Calculated properties

* B1 HfN, under biaxial strain of -2.4% in the (001) plane: PBEsol D_calc 14.70 g/cm^3, average nearest-neighbor distance 2.191 Å, shortest center-to-vertex distance in the N coordination polyhedron 2.191 Å, maximum first-shell N–neighbour separation r_max 2.264 Å, (001) out-of-plane strain 0.854 % [expt.: unstrained HfN (NaCl type, Fm-3m): density 13.936 g/cm³ (powder, 302 K, X-ray diffraction)]
* tetragonal Al2F9Sc in P4/mmm: PET-MAD-S 1.6+D3(BJ) (machine-learned potential) bulk modulus B_0 116 GPa
* anti-NiAs-type NNb: MS2 ΔH_f -1.24 eV per atom [expt.: NNb (phase not stated): formation enthalpy -59 kcal/mol (298 K)]
* Cl6NiRu, two-dimensional (2D) nanosheet, biaxial strain ε_∥ = +0.5%: LDA calculated band-gap energy 0.42 eV
* HfCoNiSi2 in I-4m2: PBEsol mean density of states in a window of roughly ±0.4 eV centred on E_F 0.653 states/eV per atom, spin polarization P close to the Fermi level 0.59 %, highest spin moment of any atom 0.175 μB, energy relative to the Cccm ordering 15.79 meV/atom
* monoclinic CoMn2Nb2O8 in C2/c: PBE+U net spin moment 0.00 μ_B/atom
* tetragonal Se2Te3Zn5 in I-4m2, uniaxially strained by +3% along [001], zero transverse strain: LDA calculated minimum direct band gap 0.878 eV
* Fe2TaNbO8 in Imm2: PBE+U cell length a 6.708 Å, b 6.711 Å, c 6.140 Å
* monoclinic HORb in P2_1/m, under biaxial strain of +1.5% in the (010) plane: r2SCAN calculated minimum direct band gap 3.884 eV
* trigonal CoFeNi in P3m1: MEAM (force field) atomic volume 11.3 Å³ per atom
* rhombohedral N5Nb3TaV in R3m, 6 GPa: optB88-vdW mean density of states in a window of roughly ±0.2 eV centred on E_F 0.560 states/eV per atom
* tetragonal PbSn4Te5 in I4/mmm, uniaxially strained by +1% along [100]: PBE strain energy E_s 0.527 meV/atom, longitudinal stress in uniaxial tension (+) or compression (−) 0.498 GPa
* tetragonal CoPdPt in I4mm: EAM (force field) VRH shear modulus G 69.51 GPa, modulus of elasticity (Hill average) 190.0 GPa, stiffness matrix element C11 352.2 GPa, stiffness matrix element C12 164.2 GPa, stiffness matrix element C13 208.9 GPa, stiffness matrix element C33 276.3 GPa
* orthorhombic Br3CsCu2 in Cmcm, uniaxially strained by -1% along [010]: r2SCAN cell length a 9.682 Å, b 12.50 Å, c 5.798 Å, D_calc 4.731 g/cm^3, average nearest-neighbor distance 2.671 Å, shortest center-to-vertex distance in the Cs coordination polyhedron 3.681 Å [expt.: Br3CsCu2 (Cmcm): a = 9.871, b = 12.348, c = 5.813 Å (diffraction, on the paper's own axes)]
* β-cristobalite O2Si in Fd-3m, uniaxially strained by +2.4% along [111]: PBEsol atomic volume 17.3 Å³ per atom [expt.: unstrained O2Si (Fd-3m): volume 15.04 Å³/atom (diffraction)]
* trigonal HgMgSe2 in P3m1: PBEsol VRH shear modulus G 13.65 GPa, modulus of elasticity (Hill average) 37.50 GPa, stiffness matrix element C11 70.44 GPa, stiffness matrix element C12 44.15 GPa, stiffness matrix element C13 35.20 GPa